{"formula": "BaLa2NiO5", "sg": "Immm, No. 71", "xc": "r2SCAN+U", "calculated minimum vertical gap between the valence and conduction bands [eV]": 2.72}
{"formula": "Ac4Be3O9", "sg": "R3, No. 146", "xc": "HSE06", "calculated minimum vertical gap between the valence and conduction bands [eV]": 5.43, "calculated Eg^SOC [eV]": 5.29}
{"formula": "Hg2Mo2O7", "sg": "P-1, No. 2", "xc": "HSE06", "calculated minimum vertical gap between the valence and conduction bands [eV]": 2.82, "calculated Eg^SOC [eV]": 2.82}
{"formula": "BaNi3Co2O10", "sg": "C2/m, No. 12", "xc": "HSE06", "calculated minimum vertical gap between the valence and conduction bands [eV]": 2.82, "crystallographic density Dx [g/cc]": 4.71, "formation energy with respect to competing phases [meV/atom]": 86}
{"formula": "ZnTa2O4", "sg": "P63/mmc, No. 194", "xc": "HSE06", "calculated minimum vertical gap between the valence and conduction bands [eV]": 1.97, "calculated Eg^SOC [eV]": 1.35}
{"formula": "Na2SnS3", "sg": "C2/m", "xc": "HSE06", "calculated minimum vertical gap between the valence and conduction bands [eV]": 2.77, "calculated Eg^SOC [eV]": 2.61}
{"formula": "PoTe2", "sg": "P-3m1, No. 164", "xc": "HSE06", "calculated minimum vertical gap between the valence and conduction bands [eV]": 0.77}
{"formula": "Na2Cd15Si8O32", "sg": "P-1", "xc": "r2SCAN", "calculated minimum vertical gap between the valence and conduction bands [eV]": 2.14}
{"formula": "CaMg3O4", "sg": "Cmmm", "xc": "HSE06", "calculated minimum vertical gap between the valence and conduction bands [eV]": 5.81}
{"formula": "PbBi2(TeO6)(SeO4)2", "sg": "P-31c", "xc": "HSE06", "calculated minimum vertical gap between the valence and conduction bands [eV]": 3.06, "calculated Eg^SOC [eV]": 2.94}
{"formula": "Rb2HfO2(O2)", "sg": "C2/c, No. 15", "xc": "PBE0", "calculated minimum vertical gap between the valence and conduction bands [eV]": 6.15, "crystallographic density Dx [g/cc]": 5.38, "formation energy with respect to competing phases [meV/atom]": 24}
{"formula": "Ta2SiTe4", "sg": "P21/c", "xc": "HSE06", "calculated minimum vertical gap between the valence and conduction bands [eV]": 0.53, "calculated Eg^SOC [eV]": 0.22}
{"formula": "TlCl", "sg": "Cmcm", "xc": "HSE06", "calculated minimum vertical gap between the valence and conduction bands [eV]": 3.06, "calculated Eg^SOC [eV]": 2.79, "experiment": "TlCl (CsCl structure, Pm-3m): smallest direct gap = 3.41 eV (4.2 K, X6+ to X6-); TlCl (Pm-3m): band gap = 3.2 eV (single crystal, luminescence excitation spectra)"}
{"formula": "Sr2CuAsTe", "sg": "P63/mmc", "xc": "HSE06", "calculated minimum vertical gap between the valence and conduction bands [eV]": 1.31, "calculated Eg^SOC [eV]": 1.01}
{"formula": "BeGa2SiAs4", "sg": "I-4, No. 82", "xc": "HSE06", "calculated minimum vertical gap between the valence and conduction bands [eV]": 1.83, "calculated Eg^SOC [eV]": 1.58}
{"formula": "BiMgTeI3", "sg": "P3m1", "xc": "HSE06", "calculated minimum vertical gap between the valence and conduction bands [eV]": 2.34, "calculated Eg^SOC [eV]": 0.88}
{"formula": "SrZrTiO5", "sg": "C2/c", "xc": "HSE06", "calculated minimum vertical gap between the valence and conduction bands [eV]": 5.39, "calculated Eg^SOC [eV]": 5.32}
{"formula": "Pb4ZnBeSi4O14", "sg": "P-4, No. 81", "xc": "HSE06", "calculated minimum vertical gap between the valence and conduction bands [eV]": 4.35}
{"formula": "Zr(TeO3)2", "sg": "P21, No. 4", "xc": "HSE06", "calculated minimum vertical gap between the valence and conduction bands [eV]": 5.27}
{"formula": "Sr3WO6", "sg": "R-3, No. 148", "xc": "r2SCANh", "calculated minimum vertical gap between the valence and conduction bands [eV]": 4.55, "crystallographic density Dx [g/cc]": 5.66, "formation energy with respect to competing phases [meV/atom]": 23}
{"formula": "ThSiO4", "sg": "P21/c", "xc": "HSE06", "calculated minimum vertical gap between the valence and conduction bands [eV]": 7.03}
{"formula": "Ga3F8", "sg": "I4/mmm, No. 139", "xc": "r2SCAN", "calculated minimum vertical gap between the valence and conduction bands [eV]": 4.69}
{"formula": "hexagonal La2O3", "sg": "P-3m1, No. 164", "xc": "HSE06", "calculated minimum vertical gap between the valence and conduction bands [eV]": 5.42, "calculated Eg^SOC [eV]": 5.27, "experiment": "band gap = 5.7 eV; La2O3 (C-form, Ia-3): optical gap = 5.6 eV (film, onset of strong absorption, UV absorption edge)"}
{"formula": "IrSiTe3", "sg": "R-3, No. 148", "xc": "HSE06+D3", "calculated minimum vertical gap between the valence and conduction bands [eV]": 1.25, "calculated Eg^SOC [eV]": 0.38, "crystallographic density Dx [g/cc]": 8.26, "formation energy with respect to competing phases [meV/atom]": 122}